- BaMgF4 (barium magnesium tetrafluoride) [Cmc2_1], (010) facet, slab thickness = 14.6 Å: HSE06 theoretical direct band gap 8.575 eV; vs measured: bulk BaMgF4 (Cmc21): optical gap 9.5 eV (absorption onset from transmission and excitation spectra)
- CsCuCdSe2 [Cmme], S substituting for Se, 1 in 12: r2SCAN unit-cell edge length a 6.667 Å, lattice parameter b 14.67 Å, unit-cell edge length c 6.090 Å, average distance from the impurity site to its closest neighbour 2.135 Å, ΔV_atom/V_atom -0.902 %
- SnPb2Se3 [Cmmm], (010) facet, slab thickness = 9.1 Å: PBEsol electron affinity 3.91 eV
- Zr2InC [R-3m], neutral Zr-on-In antisite, 52-atom cell: r2SCAN mean outward relaxation of the nearest neighbours around the defect -0.038 Å, largest displacement magnitude among host-lattice atoms 0.105 Å
- Fe3Cr5Mn3Si5 [R3m]: MACE-MPA-0 (machine-learned potential) atomic volume 11.2 A^3/atom
- Bi3AsSe3 [P2_1/m]: optB86b-vdW theoretical direct band gap 0.593 eV
- VIr8Ni2 [C2/m], (100) surface, 13.0 Å film: r2SCAN avg. NN distance rNN 2.574 Å, film thickness t from the outermost nuclear positions 12.01 Å, shortest interatomic distance 2.505 Å
- RbMnO4 (rubidium permanganate) [Pnma], Re substitutional on Mn (Re_Mn), site fraction 1/4: r2SCAN-L ΔE_sub -1.61 eV